Computed values

SevenNet-l3i5 (machine-learned potential) run on ordered Ga0.25Al0.75Sb0.25As0.75 [R3m, #160] finished: shear modulus (VRH average) = 28.41 GPa, Young's modulus (Voigt–Reuss–Hill average) = 73.47 GPa, elastic constant C11 = 103.1 GPa, elastic constant C12 = 42.02 GPa, elastic constant C13 = 35.05 GPa, elastic constant C33 = 102.7 GPa
PET-OMAD-S (machine-learned potential) run on Al2B6N5P3 [P3m1, #156], -4.5% (0001) biaxial strain finished: average volume per atom = 8.6 Å³ per atom
LDA run on ordered HgS0.2Se0.2Te0.6 [R3m, #160], under uniaxial strain of +2% in the [0001] direction finished: strain-induced change in total energy = 2.309 meV per atom, uniaxial stress (tension positive) = 1.212 GPa
r²SCAN run on PbRuTeO6 [P312, #149], -1% (0001) biaxial strain (remark: without LO-TO splitting) finished: maximum zone-center phonon frequency (no LO-TO splitting) = 658 1/cm
GW (G₀W₀@r²SCAN) run on YNbO4 [P2/c] finished: calculated E_gap = 5.16 eV; vs lab value: YNbO4 (C2/c): band gap 4.4 eV (transmittance)
r²SCAN run on MgSiO3 [C2/m], +2.4% biaxial strain in the (001) plane, other dimensions held finished: strain-induced change in total energy = 11.40 meV per atom, mean in-plane normal stress in the tension-positive convention = 7.592 GPa
r²SCAN run on In2B2AsP3 [P3m1] finished: formation energy per atom = 0.04 eV/atom
PET-OMAD-S (machine-learned potential) run on B4As3P [P-43m] finished: formation energy per atom = -0.12 eV/atom
LDA run on ordered Sn0.125Ge0.875 [P-4m2, #115] finished: lowest optical-branch frequency at the BZ center (negative for an imaginary mode) = 56.91 1/cm
PBEsol run on CuNi3 [Fmmm, #69] finished: average volume per atom = 10.6 Å³ per atom
RPA@r²SCAN run on ZrSnO4 [I41/a, #88] (remark: doubtful: the cell and its end members may not have kept one structure) finished: formation energy referenced to the P42/nmc phases of ZrO2 and SnO2 = -28.15 meV per atom
PBEsol run on ordered In2.5Ga0.5NBi2 [C2, #5] finished: average volume per atom = 26.6 Å³ per atom
r²SCAN run on Ga2Al2N3Sb [Cmm2, #35] finished: near-Fermi-level density of states (DOS, window half-width ≈ 0.2 eV) = 0.280 states/eV per atom
SevenNet-l3i5 (machine-learned potential) run on CsRb3Cu2O4 [Amm2] finished: average volume per atom = 24.3 Å³ per atom
PBEsol run on MgNi2Al [P4/mmm, #123] finished: bulk modulus K = 122 GPa
r²SCAN run on ordered Mg0.5Cd0.5S0.25Te0.75 [Cm, #8], under 1.5 GPa finished: calculated E_gap = 1.82 eV
LAK run on NbTaCN [P31m, #157] finished: near-Fermi-level density of states (DOS, window half-width ≈ 0.4 eV) = 0.323 states/eV per atom
PBEsol run on HfWSi [Ima2, #46] finished: room-temperature resistivity = 43.1 μΩ-cm
BEEF-vdW run on B4P3Sb [P3m1, #156], under uniaxial strain of +1% in the [1-100] direction (remark: doubtful: the smearing may have much effect on the result; without LO-TO splitting) finished: maximum zone-center phonon frequency (no LO-TO splitting) = 781 1/cm
PBEsol run on TaTiFe4 [F-43m] finished: net magnetization = 0.71 μ_B/atom
PET-OMat-S (machine-learned potential) run on In3Al4P7 [R3m, #160], in the unit cell of In3Al4As7 (remark: without LO-TO splitting) finished: maximum zone-center phonon frequency (no LO-TO splitting) = 397 1/cm
PET-OMAD-S (machine-learned potential) run on ScZrRu2 [Fm-3m, #225] finished: average volume per atom = 16.3 Å³ per atom
optB88-vdW run on Ru2CoAl3 [P4/mmm, #123] finished: elastic constant C33 = 318.7 GPa, elastic constant C44 = 115.7 GPa, isotropic Poisson ratio (VRH) = 0.272, speed of sound (longitudinal, polycrystalline) = 6.761 km s⁻¹, speed of sound (shear waves, polycrystal) = 3.783 km s⁻¹, θ_D^el = 534.0 K
PBEsol run on Ba3Hf2S7 [I4/mmm, #139] finished: elastic constant C13 = 33.90 GPa, elastic constant C33 = 126.1 GPa, elastic constant C44 = 24.43 GPa, isotropic Poisson ratio (VRH) = 0.280, speed of sound (longitudinal, polycrystalline) = 4.607 km s⁻¹, speed of sound (shear waves, polycrystal) = 2.545 km s⁻¹